We ran GFN1-xTB (tight binding) on zinc-blende SiGe in F-43m and found that its volume per atom is 23 Å³ per atom. We ran LDA on perovskite NiKF$_3$ and found that its highest spin moment of any atom is 1.467 μ_B. Experiment gives it an ordered moment of 1.9 μB (perovskite, for Ni, neutron diffraction). When a neutral Te-on-Se antisite (next to 3 Ti) in TiHfSe$_2$Te$_2$ in P3m1, No. 156 (24-atom cell) is calculated with LDA, the density of states N(E) averaged over approximately E$_F$ ± 0.4 eV is 0.341 states/eV per atom. When K$_3$P in P6$_3$/mmc, No. 194 is calculated with GGA-PBEsol, the computed direct gap E$_g$,dir is 0.279 eV. When the NiCoGeSi(100) surface in P2$_1$, No. 4 (4.5 Å film) is calculated with GGA-PBEsol, the surface energy σ is 1.2 J m⁻². We ran r²SCAN on the wurtzite AlSb(11$\bar{2}$0) surface (4.4 Å film) and found that its CBM depth below vacuum is 3.8 eV. Experimentally, AlSb (cubic, F-43m) has an electron affinity of 3.6 eV. When a film, in (110) orientation, of AlFe (about 8 Å thick, with V for the outermost Al) is calculated with GGA-PBE (remark: doubtful), the net magnetic moment μ is 0.2 Bohr magnetons per atom. We ran HSE06+D3(BJ)-ATM on SnGeO4 in Cmmm and found that its computed band gap is 2.8 eV. We ran WC on NbTaTi$_2$Si$_8$ in Pm, No. 6 (remark: doubtful: it includes the strain energy of another functional's geometry) and found that its energy relative to the composition-weighted average of TiNbSi$_4$ and TiTaSi$_4$ in their P21/m forms is -0.427 meV per atom. We ran GGA-PBE on a film, in (110) orientation, of TaC (about 9 Å thick, with V for the outermost Ta) and found that its density of states N(E) averaged over approximately E$_F$ ± 0.2 eV is 0.427 states/eV per atom. When a substitutional S impurity at the N site (next to 6 Zr) in VTiZrN$_3$ in P$\bar{3}$m1, No. 164 (16.7% S) is calculated with r²SCAN, the density of states N(E) averaged over approximately E$_F$ ± 0.4 eV is 0.629 states/eV per atom. When the NbTaC$_2$(11$\bar{2}$0) surface in P$\bar{6}$m2, No. 187 (9.1 Å film) is calculated with PET-OMat-S (machine-learned potential), the surface energy σ is 2.3 J m⁻². When a two-dimensional crystal of SbInSeTe$_2$ in R3m, No. 160 (2 layers) is calculated with MACE-MPA-0+D3(BJ) (machine-learned potential), the cleavage energy E$_{cl}$ is 0.5 J m⁻². We ran HSE06@PBE on the HgCdS$_2$(100) surface in Pmn2$_1$, No. 31 (8.3 Å film) and found that its computed band gap is 2.2 eV. We ran GGA-PBEsol on RbKTl4Bi2 in R-3m and found that its E$_{form}$ is -0.2 eV/atom. We ran GGA-PBE on the ZnSiPAs(11$\bar{2}$0) surface in R3m, No. 160 (9.7 Å film) and found that its work function Φ is 4.9 eV. When a neutral Se-site vacancy (V_Se) in Cd3SSeTe in P3m1 (under -1.5% of biaxial strain in the (0001) plane (on the ordered crystal's own axes), 24-atom cell, from the pure elements) is calculated with PBEsol+D3(BJ) (remark: doubtful: it includes the strain energy of another functional's geometry), the formation enthalpy is 3.1 eV. We ran GGA-PBEsol on SnGeSSe in R3m (remark: doubtful: it relaxed to a cell whose proportions differ from the given one's by over 8%) and found that its lowest Γ-point phonon frequency excluding acoustic modes (imaginary reported as negative) is 62.34 cm⁻¹. When a neutral As-on-Si antisite in Cs2SiAs2 in Ibam (30-atom cell) is calculated with GGA-PBEsol, the average outward relaxation of the first-neighbor shell around the defect is 0.132 Å and the largest displacement magnitude among host-lattice atoms is 0.160 Å. When Ga$_2$SeS in P3m1, No. 156 is calculated with MACE-MPA-0+D3(BJ) (machine-learned potential), the volume per atom is 23 Å³ per atom. We ran GGA-PBEsol on Al$_6$Ag$_3$Ni in P$\bar{3}$m1, No. 164 and found that its E$_{form}$ is -0.1 eV/atom. We ran LDA on a two-dimensional crystal of TaFeSe$_4$ in Cm, No. 8 (4 layers) (remark: doubtful) and found that its density of states N(E) averaged over approximately E$_F$ ± 0.2 eV is 0.328 states/eV per atom. When a sheet of 2H-WSSe in P63mc (3 layers) is calculated with HSE06@PBE, the computed direct gap E$_g$,dir is 0.944 eV. Measurements on WSSe (alloy, P63/mmc) find an optical gap of 1.77 eV (1 layer, micro-photoluminescence peak). We ran HSE06@PBE on the AlGa$_2$N$_3$(010) surface in Imm2, No. 44 (9.5 Å film) and found that its computed direct gap E$_g$,dir is 3.468 eV. When AlGa2N3 (alloy, P63mc) is measured, the band gap is 4.09 eV (film, photoluminescence peak).